Computed values

compound; symmetry; system; method; average volume per atom [A^3/atom]; measured
CaScS2; P4/mmm; -; LAK; 20.6; -
KNaIn2IBr3; Pm; -; PET-OMAD-S (machine-learned potential); 34.3; -
Ti5ZrN6; P4/mmm; -; vdW-DF-cx; 9.9; -
Al3CoTi2; P4/mmm; -; GGA-PBEsol; 14.3; -
Ga2WTi5; I4/mmm; -; GGA-PBEsol; 15.6; -
Zn5MgO6; P-3m1; at 12 GPa; vdW-DF-cx; 9.2; -
V2W; I4_1/amd; -; HSE06 hybrid DFT; 13.9; -
Zn6Se5S; P31m; -; r2SCAN meta-GGA; 22.2; -
AlZnMgCa; F-43m; at 1.5 GPa; GGA-PBEsol; 20.0; -
FeB-type HfSi; Pnma; +1% isotropic strain within the (100) plane; GGA-PBEsol; 16.9; unstrained HfSi (Pnma): volume = 16.97 Å³/atom (diffraction)
Bi4Ga4CdTe; R3m; +3% isotropic strain within the (11-20) plane; HISS+SOC; 33.7; -
SnMnMg; P4/nmm; -; r2SCAN meta-GGA; 21.0; -
Al7AgLa2; P4mm; -; HISS; 21.0; -
Cu2Zn3O5; R3m; -; r2SCAN meta-GGA; 11.6; -
Au5Fe; Cmmm; -; HSE06 hybrid DFT; 17.1; -
AlW2Ti3; P4/mmm; -; PET-OMat-S (machine-learned potential); 16.2; -
In2GaSe3; C2/m; -; DFT-LDA; 26.0; -
WRu3O8; Immm; -; SevenNet-l3i5 (machine-learned potential); 11.2; -
Ge3N2O3; Cmcm; -; r2SCAN meta-GGA; 10.6; -
WNbTa2S6; R3; -; TM; 17.4; -
Al2CaB2O7; R32; at 2 GPa; r2SCAN meta-GGA; 12.9; -
tetragonal BaTiO3; P4mm; -; MACE-MPA-0 (machine-learned potential); 13.4; volume = 12.81 Å³/atom (298 K, diffraction)
MgCs2ICl3; Immm; -; r2SCAN meta-GGA; 36.3; -
TaMoNiPt; Pmmm; -; SCAN+rVV10; 14.2; -
ZnK2O2; Ibam; -; GGA-PBEsol; 16.5; -
RbCaH2F; P4/mmm; -; CAM-B3LYP; 18.2; -
Ru2TaSi; P4/mmm; -; SCAN+rVV10; 13.7; -
YTeF; R-3m; -; r2SCAN meta-GGA; 24.5; -
NiAs-type MgSe; -; +3% isotropic strain within the (0001) plane; MACE-MPA-0 (machine-learned potential); 22.1; -
Ga3PSb2; Imm2; -; AM05; 25.5; -
InGeS; P4/nmm; -; MACE-MPA-0 (machine-learned potential); 21.1; -
ZrPdGeSi; Pmn21; -; optPBE-vdW; 17.3; -